First-principles data

Q: What does DFT-PBEsol give for Cs2I6Th (space group P-3m1)?
A: The volume is 46 Å³ per atom.

Task: estimate the hybrid DFT (HSE06) result for La4NiPd3Zn2 (space group Cm).
Answer: volume 23 Å³ per atom

Q: What does DFT (r2SCAN) give for RuPtNi3Al5 (space group P4mm)?
A: The volume is 13 Å³ per atom.

Q: What does DFT-PBEsol give for MgYAl4 (space group Immm)?
A: The volume is 19 Å³ per atom.

Q: What does hybrid DFT (HSE06) give for Al4AsP2Sb (space group P3m1)?
A: The volume is 23 Å³ per atom.

Task: estimate the PET-OMat-S (machine-learned potential) result for Au2Bi2InSb (space group R3m).
Answer: volume 28 Å³ per atom

Task: estimate the DFT-PBEsol result for CoIrTa (space group P63/mmc).
Answer: volume 14 Å³ per atom

Q: What does DFT (r2SCAN) give for BaBi3Pt (space group Pmn21)?
A: The volume is 31 Å³ per atom.

Task: estimate the DFT (r2SCAN) result for Co3Sc2Sn2 (space group Cm).
Answer: volume 16 Å³ per atom

Q: What does BEEF-vdW give for Al3IrNbTa (space group P63mc)?
A: The volume is 16 Å³ per atom.

Task: estimate the DFT (r2SCAN) result for GePdSiTi2 (space group Pmc21).
Answer: volume 15 Å³ per atom

Task: estimate the r²SCAN-L result for C7Sn (space group P-43m).
Answer: volume 8 Å³ per atom

Task: estimate the GAM result for zinc-blende indium monoantimonide.
Answer: volume 39 Å³ per atom
Measurements on it find a volume of 33.98 Å³/atom (diffraction).

Q: What does PET-OMat-S (machine-learned potential) give for CaCoRuSi2 (space group I-4m2)?
A: The volume is 16 Å³ per atom.

Task: estimate the PET-OMAD-S (machine-learned potential) result for IrMg2Zn2 (space group C2/c).
Answer: volume 15 Å³ per atom

Task: estimate the MACE-MPA-0 (machine-learned potential) result for AsLa4P3Pd2Pt2 (space group Imm2).
Answer: volume 22 Å³ per atom

Task: estimate the SevenNet-l3i5 (machine-learned potential) result for MnNi5 (space group Cmmm).
Answer: volume 11 Å³ per atom

Task: estimate the PET-OMat-S (machine-learned potential) result for Co4FePd5 (space group Pmmm).
Answer: volume 13 Å³ per atom

Task: estimate the DFT (r2SCAN) result for CdO3Zn2 (space group Fmmm).
Answer: volume 11 Å³ per atom

Q: What does DFT (r2SCAN) give for HgMgTe4Zn2 (space group Pm)?
A: The volume is 31 Å³ per atom.

Q: What does DFT (r2SCAN) give for Mg2Cd6TeSSe6 (space group P1)?
A: The volume is 29 Å³ per atom.

Task: estimate the DFT-PBEsol result for In3AlSbAs3 (space group Amm2).
Answer: volume 28 Å³ per atom

Task: estimate the DFT-PBEsol result for Hg2SeTe4Zn3 (space group R3m).
Answer: volume 29 Å³ per atom

Q: What does r²SCAN+rVV10 give for GePbSi4Sn6 (space group C222)?
A: The volume is 29 Å³ per atom.